Simulation summary

We ran DFT-r2SCAN on GeTiO4 (space group P21/c) (on the lattice of GeSiO4) and found that its theoretical smallest direct gap is 2.622 eV.

When HgBe3S2Se2 (space group #25) (ε_biax = +0.8% in the (001) plane) is calculated with DFT-r2SCAN, the theoretical smallest direct gap is 1.907 eV.

When NaGeNO (space group Pmmn) is calculated with SCAN, the theoretical smallest direct gap is 1.844 eV.

We ran PBEsol+D3 on wurtzite-stannite Ag2ZnSiS4 (ε_biax = -1% in the (001) plane) and found that its theoretical smallest direct gap is 1.635 eV. Experimentally, unstrained Ag2ZnSiS4 (monoclinic, Pc) has a band gap of 3.28 eV (direct).

When hexagonal sodium antimonide (space group #194) is calculated with DFT-HSE06, the theoretical smallest direct gap is 1.040 eV. Experimentally, it has a band gap of 1.1 eV (hexagonal, Na3As type, n-type).

When Cs2MgPbCl6 (space group Fm-3m) is calculated with rSCAN, the theoretical smallest direct gap is 4.546 eV.

When Mg2ZnBN3 (space group #194) is calculated with DFT (LDA), the theoretical smallest direct gap is 0.955 eV.

We ran HISS on In4AlAs4Sb (space group #160) (+2.25% [1-100]/[11-20] shear strain) and found that its theoretical smallest direct gap is 0.850 eV, its total energy per atom referenced to zero strain is 1.666 meV per atom and its shear stress component is 0.846 GPa.

We ran DFT-HSE06 on lithium triniobate (LiNb3O8) (space group #15) and found that its theoretical smallest direct gap is 4.560 eV. When LiNb3O8 (P21/c) is measured, the band gap is 3.76 eV (powder, diffuse reflectance).

We ran HISS on Cu4Hg2SiGeS8 (space group #6) and found that its theoretical smallest direct gap is 2.060 eV and its harmonic mean of the directional hole effective masses is 0.571 m_0.

When silicon dioxide (SiO2) (space group #9) is calculated with DFT (LDA), the theoretical smallest direct gap is 5.601 eV. When SiO2 (P42/mnm) is measured, the optical gap is 8.75 eV (single crystal, 290 K, optical absorption threshold).

We ran GW (G₀W₀@HSE06) on ZnGa2SnN4 (space group #121) and found that its theoretical smallest direct gap is 2.146 eV.

We ran revPBE0 on MgCu2GeSe4 (space group I-42m) (+3% uniaxial strain along [001]) and found that its theoretical smallest direct gap is 1.832 eV.

When Ga3PAs2 (space group #44) (using the Al3PAs2 cell parameters) is calculated with r2SCAN0, the theoretical smallest direct gap is 2.567 eV.

When SnS (space group Pnma) (+1.2% uniaxial strain along [001]) is calculated with DFT-PBEsol, the theoretical smallest direct gap is 0.678 eV. Measurements on unstrained SnS (orthorhombic, Pnma) find a smallest direct gap of 1.3 eV (approximate).

We ran DFT-PBEsol on B3N2P (space group #21) (P = 3 GPa) and found that its theoretical smallest direct gap is 1.156 eV.